Calculated properties

HSE06@PBE gives AlInO3 [R3c, No. 161] (uniaxially strained by +2% along [1-100], zero transverse strain) a theoretical Eg of 3.93 eV.
DFT (PBE) predicts that MoW4N5 [Amm2, No. 38] ([010] axis strained uniaxially by -1%) has a mean atomic volume of 10.3 A^3/atom.
TPSS predicts that Ti2V2Si3Pd [Pm, No. 6] ([001] axis strained uniaxially by +2%) has a theoretical Eg of 0.00 eV.
DFT-LDA gives cadmium sulphide (CdS) [P6_3mc, No. 186] (+1% equibiaxial strain in (10-10)) a reciprocal of the direction-averaged inverse hole effective mass of 0.255 m_e, an energy difference ΔE with respect to the unstrained lattice of 1.293 meV atom⁻¹ and a mean biaxial stress (tension positive) of 0.849 GPa. In experiments on unstrained CdS (phase not stated), the hole mass is 0.8 m_e (weighted average).
DFT (PBE) gives AlRu2Mo [Fm-3m, No. 225] (at the lattice parameters of TaRu2Al) a near-Fermi-level density of states (DOS, window half-width ≈ 0.2 eV) of 1.036 states/eV per atom and an avg. Fermi velocity vF of 2.258 10⁵ m/s.
DFT (PBEsol) gives hexagonal tungsten(VI) oxide [P6/mmm, No. 191] a theoretical Eg of 0.56 eV. As measured, WO3 (hexagonal, P6/mmm) has an optical gap of 3.17 eV (nanostructure, hydrothermal nanosheet film grown with 20% ethanol, UV-Vis Tauc plot).
PET-OMAD-S (machine-learned potential) predicts that Zn2Mg2STe3 [Pm, No. 6] has a mean atomic volume of 27.9 A^3/atom.
r2SCAN meta-GGA predicts that Ni6FeMn [Fm-3m, No. 225] has a net magnetization of 1.34 μ_B/atom.
SevenNet-l3i5 (machine-learned potential) predicts that In2SbAlN4 [I-4, No. 82] has an E_f of -0.10 eV per atom.
SevenNet-0 (machine-learned potential) predicts that Al3CuNiRu [Cmcm, No. 63] (remark: doubtful: it relaxed to a cell whose proportions differ from the given one's by over 8%) has an E_f of -0.46 eV per atom.
DFT (PBE) gives hexagonal lutetia a static εr of 20.9. When Lu2O3 (Ia-3) is measured, the static permittivity is 12.9 (polycrystal, 298 K).
DFT-LDA gives Ni3B [Pnma] (at 6 GPa) a mean atomic volume of 8.7 A^3/atom. As measured, Ni3B (Pnma) at ambient pressure has a volume of 9.48 Å³/atom (293 K, diffraction).
DFT-LDA gives Sn2Ge2Se3Te3 [Cm] a mass per unit volume of 6.612 g/cm^3, a mean distance to the closest neighbouring atom of 2.738 Å, an a-axis length of 18.88 Å, a cell length b of 4.018 Å, a c lattice constant of 6.719 Å and a lattice angle β of the conventional cell of 98.98 °.
DFT (PBEsol) gives AlGa5N2P4 [Cm, No. 8] a shortest bond length from N to its first coordination sphere of 1.968 Å and a d_max from N to its first coordination shell of 2.084 Å.
PW91 predicts that a two-dimensional (2D) nanosheet of indium monosulfide (InS) (ε_biax = +1% in plane) has a reciprocal of the direction-averaged inverse hole effective mass of 0.554 m_e, an energy difference ΔE with respect to the unstrained lattice of 1.196 meV atom⁻¹ and a mean normal membrane stress (tension positive) of 0.334 N/m.
MACE-MPA-0 (machine-learned potential) predicts that InCuPt [F-43m, No. 216] has a longitudinal sound velocity vl (polycrystalline) of 3.211 km/s, an isotropic aggregate VS of 0.917 km/s and a ΘD (elastic) of 118.3 K.